Simulation summary

Calculations on Cs2AgAuTe2 (space group P-6m2) (-1% uniaxial strain along [0001]) with DFT (r2SCAN) yield a lattice constant a of 4.803 Å, a c of 11.13 Å, a mass per unit volume of 6.168 g/cm3, a mean distance to the closest neighbouring atom of 3.157 Å, a shortest Te–X distance (X in the first shell) of 2.773 Å and a first-shell Te bond distance (max.) of 2.773 Å.

Calculations on Rb$_2$K$_2$OBr$_2$ (space group #139) with hybrid DFT (HSE06) yield a lattice constant a of 5.225 Å, a c of 17.43 Å, a mass per unit volume of 2.966 g/cm3 and a mean distance to the closest neighbouring atom of 2.910 Å.

With r2SCAN+D3(BJ), we obtain for GeSbSe$_3$ (space group #148) a lattice constant a of 6.771 Å, a c of 20.25 Å, a mass per unit volume of 5.344 g/cm3, a mean distance to the closest neighbouring atom of 2.477 Å, a shortest Ge–X distance (X in the first shell) of 2.371 Å and a first-shell Ge bond distance (max.) of 2.376 Å.

With DFT (r2SCAN), we obtain for ZrRuFeSn (space group #216) a lattice constant a of 6.333 Å, a mass per unit volume of 9.592 g/cm3, a mean distance to the closest neighbouring atom of 2.742 Å, a shortest Ru–X distance (X in the first shell) of 2.742 Å and a first-shell Ru bond distance (max.) of 2.742 Å.

With DFT-PBEsol, we obtain for Sc2PdCu2 (space group I4/mmm) a lattice constant a of 3.287 Å, a c of 14.55 Å, a mass per unit volume of 6.833 g/cm3 and a mean distance to the closest neighbouring atom of 2.669 Å.

Calculations on TlSbTeO6 (space group P312) with hybrid DFT (HSE06) yield a lattice constant a of 5.248 Å, a c of 6.408 Å, a mass per unit volume of 5.972 g/cm3 and a mean distance to the closest neighbouring atom of 2.049 Å.

With DFT (r2SCAN), we obtain for ordered In$_{0.8}$Ga$_{0.2}$P$_{0.6}$Sb$_{0.4}$ (space group #160) (at 4 GPa) a lattice constant a of 4.199 Å, a c of 52.16 Å, a mass per unit volume of 5.413 g/cm3, a mean distance to the closest neighbouring atom of 2.538 Å, a shortest Sb–X distance (X in the first shell) of 2.596 Å and a first-shell Sb bond distance (max.) of 2.758 Å.

With hybrid DFT (HSE06), we obtain for RbLiSnCl$_6$ (space group #149) a lattice constant a of 6.587 Å, a c of 7.353 Å, a mass per unit volume of 2.547 g/cm3, a mean distance to the closest neighbouring atom of 2.561 Å, a shortest Sn–X distance (X in the first shell) of 2.448 Å and a first-shell Sn bond distance (max.) of 2.448 Å.

With DFT (r2SCAN), we obtain for Cd$_5$ZnS$_6$ (space group #156) a lattice constant a of 4.091 Å, a c of 20.19 Å, a mass per unit volume of 4.652 g/cm3 and a mean distance to the closest neighbouring atom of 2.489 Å.

Calculations on LaSO (space group #64) with DFT (r2SCAN) yield a lattice constant a of 13.27 Å, a cell parameter along the b axis of 5.951 Å, a c of 5.945 Å, a mass per unit volume of 5.291 g/cm3 and a mean distance to the closest neighbouring atom of 2.293 Å. When it is measured, a = 13.215, b = 5.943, c = 5.938 Å (diffraction, on the paper's own axes).

Calculations on lead monotelluride (space group #194) with hybrid DFT (HSE06) yield a lattice constant a of 4.531 Å, a c of 7.915 Å, a mass per unit volume of 7.901 g/cm3, a mean distance to the closest neighbouring atom of 3.280 Å, a shortest Te–X distance (X in the first shell) of 3.280 Å and a first-shell Te bond distance (max.) of 3.280 Å. When PbTe (altaite, Fm-3m) is measured, the density is 8.2459 g/cm³ (298 K, X-ray).

With DFT (r2SCAN), we obtain for cubic perovskite barium zirconium oxide a lattice constant a of 4.205 Å, a mass per unit volume of 6.176 g/cm3, a mean distance to the closest neighbouring atom of 2.277 Å, a shortest O–X distance (X in the first shell) of 2.103 Å and a first-shell O bond distance (max.) of 2.103 Å. In experiments on BaZrO3 (Pm-3m), a = 4.195 Å (cubic perovskite, powder, undoped, XRD Rietveld refinement) and the density is 6.232 g/cm³ (perovskite type, X-ray cell volume).

Calculations on ordered In$_{0.2}$Al$_{0.8}$Sb (space group #82) with hybrid DFT (HSE06) yield a lattice constant a of 9.863 Å, a c of 6.242 Å, a mass per unit volume of 4.548 g/cm3 and a mean distance to the closest neighbouring atom of 2.686 Å.

With DFT (r2SCAN), we obtain for CuAl$_3$P$_2$Se$_2$ (space group #115) (-1% biaxial strain in the (001) plane) a lattice constant a of 3.853 Å, a c of 11.25 Å, a mass per unit volume of 3.624 g/cm3, a mean distance to the closest neighbouring atom of 2.377 Å, a shortest P–X distance (X in the first shell) of 2.362 Å and a first-shell P bond distance (max.) of 2.369 Å.

Calculations on VRhCoZn (space group #119) (at 20 GPa) with DFT (r2SCAN) yield a lattice constant a of 3.786 Å, a c of 6.415 Å, a mass per unit volume of 10.05 g/cm3, a mean distance to the closest neighbouring atom of 2.481 Å and a ⟨d⟩ from the V site to its 12 NNs of 2.546 Å.

Calculations on BaMg2Cu2 (space group I4/mmm) (-1.5% uniaxial strain along [001]) with DFT (r2SCAN) yield a lattice constant a of 4.426 Å, a c of 12.00 Å, a mass per unit volume of 4.423 g/cm3, a mean distance to the closest neighbouring atom of 2.831 Å, a shortest Ba–X distance (X in the first shell) of 3.387 Å and a first-shell Ba bond distance (max.) of 3.728 Å.

With DFT (r2SCAN), we obtain for zinc-blende magnesium selenide (space group #216) a lattice constant a of 5.947 Å, a mass per unit volume of 3.261 g/cm3, a mean distance to the closest neighbouring atom of 2.575 Å, a shortest Se–X distance (X in the first shell) of 2.575 Å and a first-shell Se bond distance (max.) of 2.575 Å. In experiments on MgSe (rock salt, Fm-3m), the density is 4.21 g/cm³.

Calculations on ordered In$_{0.5}$Ga$_{0.25}$Al$_{0.25}$P (space group #8) (-2.4% biaxial strain in the (100) plane) with DFT (r2SCAN) yield a lattice constant a of 13.53 Å, a cell parameter along the b axis of 3.922 Å, a c of 6.790 Å, a mass per unit volume of 4.210 g/cm3, a mean distance to the closest neighbouring atom of 2.391 Å and a shortest In–X distance (X in the first shell) of 2.479 Å.

With hybrid DFT (HSE06), we obtain for PbCd$_3$S$_4$ (space group #8) (+2% biaxial strain in the (100) plane) a lattice constant a of 15.21 Å, a cell parameter along the b axis of 4.344 Å, a c of 7.118 Å, a mass per unit volume of 5.103 g/cm3, a mean distance to the closest neighbouring atom of 2.580 Å and a shortest Cd–X distance (X in the first shell) of 2.529 Å.

With DFT (r2SCAN), we obtain for thallous chloroplatinate (space group #225) a lattice constant a of 9.825 Å, a mass per unit volume of 5.719 g/cm3 and a mean distance to the closest neighbouring atom of 2.585 Å. Measurements on Tl2PtCl6 (Fm-3m) find a = 9.78 Å (K2PtCl6 type (J1_1)) and a density of 5.76 g/cm³ (290 K).

Calculations on ZrAuCu4 (space group F-43m) (-0.8% biaxial strain in the (111) plane) with DFT (r2SCAN) yield a lattice constant a of 6.898 Å, a mass per unit volume of 10.98 g/cm3, a mean distance to the closest neighbouring atom of 2.566 Å, a shortest Cu–X distance (X in the first shell) of 2.420 Å, a first-shell Cu bond distance (max.) of 2.458 Å and a perpendicular strain ε$_⊥$ along the (111) normal of 0.645 %.

With hybrid DFT (HSE06), we obtain for ordered ZnS$_{0.25}$Se$_{0.75}$ (space group #156) (at 1.5 GPa) a lattice constant a of 3.948 Å, a c of 12.96 Å, a mass per unit volume of 5.035 g/cm3, a mean distance to the closest neighbouring atom of 2.404 Å, a shortest Se–X distance (X in the first shell) of 2.434 Å and a first-shell Se bond distance (max.) of 2.459 Å.

With DFT-PBEsol, we obtain for AgCuAl$_3$ (space group #107) a lattice constant a of 2.797 Å, a c of 19.20 Å, a mass per unit volume of 5.579 g/cm3 and a mean distance to the closest neighbouring atom of 2.674 Å.

With r2SCAN+D3(BJ), we obtain for PdTa$_2$S$_4$Se$_2$ (space group #12) a lattice constant a of 12.15 Å, a cell parameter along the b axis of 3.302 Å, a c of 9.980 Å, a mass per unit volume of 6.887 g/cm3, a mean distance to the closest neighbouring atom of 2.424 Å and a conventional unit-cell parameter β of 114.7 °.